We ran SevenNet-l3i5 (machine-learned potential) on orthorhombic ordered HfSn₀.₅Si₀.₅O₄ in Imm2, no. 44 and found that its volume is 11.5 Å³ per atom.

When tetragonal PuOCl in P4/nmm, no. 129 is calculated with DFT-PBEsol, the volume is 17.2 Å³ per atom. In the lab, PuOCl (P4/nmm) shows a volume of 18.22 Å³/atom (diffraction).

When cubic SrBaGe in F4̄3m, no. 216 is calculated with DFT-r2SCAN, the volume is 40.5 Å³ per atom.

When Ti3Cu3S8 in R-3m is calculated with DFT-r2SCAN, the volume is 17.7 Å³ per atom.

We ran DFT-r2SCAN on tetragonal AgCd₂Li₂ in P4/m, no. 83 and found that its volume is 17.8 Å³ per atom.

When orthorhombic PdSr₂Ba in Cmcm, no. 63 is calculated with DFT-r2SCAN, the volume is 41.9 Å³ per atom.

When orthorhombic GaY₃Se₂ in Immm, no. 71 is calculated with DFT-r2SCAN, the volume is 24.7 Å³ per atom.

We ran rVV10 on monoclinic ordered Hf₀.₈Ti₀.₂S₀.₂Se₁.₈ in Cm, no. 8 and found that its volume is 24.9 Å³ per atom.

We ran DFT-PBEsol on orthorhombic PbClBr in Pnma, no. 62 and found that its volume is 26.6 Å³ per atom.

When monoclinic ordered AgSbSe₂.₅S₀.₅ in Cm, no. 8 is calculated with DFT-r2SCAN, the volume is 27.3 Å³ per atom.

We ran DFT-r2SCAN on K2LiGaAs2 in Cmce and found that its volume is 24.7 Å³ per atom. In experiments on it, the volume is 24.63 Å³/atom (diffraction).

We ran DFT-r2SCAN on tetragonal Sr₄Ba₅ in I4/mmm, no. 139 and found that its volume is 60.8 Å³ per atom.

We ran PET-OMat-S (machine-learned potential) on trigonal In₂Ag₃AuNi₆ in P3m1, no. 156 and found that its volume is 16.3 Å³ per atom.

When Cr in Im-3m is calculated with DFT-PBEsol, the volume is 11.1 Å³ per atom. Experimentally, Cr (Im-3m) has a volume of 11.99 Å³/atom (diffraction).

When Mg3Ge2 in P43212 is calculated with MACE-MPA-0 (machine-learned potential) (remark: doubtful: it relaxed to a cell whose proportions differ from the given one's by over 8%), the volume is 20.5 Å³ per atom.

We ran DFT-PBEsol on monoclinic Ti₈C₂N in C2/m, no. 12 and found that its volume is 13.5 Å³ per atom.

When Sr3CaPt2Cu2Al8 in Cm is calculated with DFT-PBEsol, the volume is 20.8 Å³ per atom.

We ran PET-MAD-S 1.6 (machine-learned potential) on monoclinic Al₂Sc₃YN₆ in Pm, no. 6 and found that its volume is 11.6 Å³ per atom.

We ran DFT-r2SCAN on hexagonal IrTiGe in P6̄m2, no. 187 and found that its volume is 15.0 Å³ per atom.

When orthorhombic ordered Ni₅AlSe₁.₅S₀.₅ in Amm2, no. 38 is calculated with rev-vdW-DF2, the volume is 14.3 Å³ per atom.

When tetragonal Ru₄Ni in I4/mmm, no. 139 is calculated with SevenNet-l3i5 (machine-learned potential), the volume is 13.7 Å³ per atom.

We ran DFT-HSE06 on tetragonal ordered Hf₀.₂₅Zr₀.₇₅IrSb in P4̄2m, no. 111 and found that its volume is 21.3 Å³ per atom.

We ran DFT-PBEsol on triclinic BaGe₇As₃P₉ in P1, no. 1 and found that its volume is 21.8 Å³ per atom.

When tetragonal Pd₂Sc₃ in P4/mmm, no. 123 is calculated with SevenNet-0 (machine-learned potential), the volume is 19.5 Å³ per atom.

We ran DFT-PBEsol on Mg3CoF8 in C2/m and found that its volume is 11.1 Å³ per atom.

We ran DFT-PBEsol on monoclinic Cd₂AgCu₃I₈ in C2, no. 5 and found that its volume is 32.9 Å³ per atom.

When rhombohedral Ga₆YLa₂ in R3̄m, no. 166 is calculated with BEEF-vdW, the volume is 23.3 Å³ per atom.

We ran DFT-PBEsol on orthorhombic CdBe₂Se₃ in Fdd2, no. 43 and found that its volume is 20.1 Å³ per atom.

When monoclinic CuSi₂P₃ in Cm, no. 8 is calculated with vdW-DF-C09, the volume is 18.1 Å³ per atom.

We ran HSE06+D3 on monoclinic TeSe₂ in C2, no. 5 and found that its volume is 30.5 Å³ per atom.

We ran DFT-HSE06 on orthorhombic ordered In₁.₅Ga₀.₅ScP₃ in C222, no. 21 and found that its volume is 24.9 Å³ per atom.

When tetragonal WCaO₄ in I4₁/a, no. 88 is calculated with M06-SX, the volume is 13.2 Å³ per atom. Experiment gives it a volume of 13.03 Å³/atom (diffraction).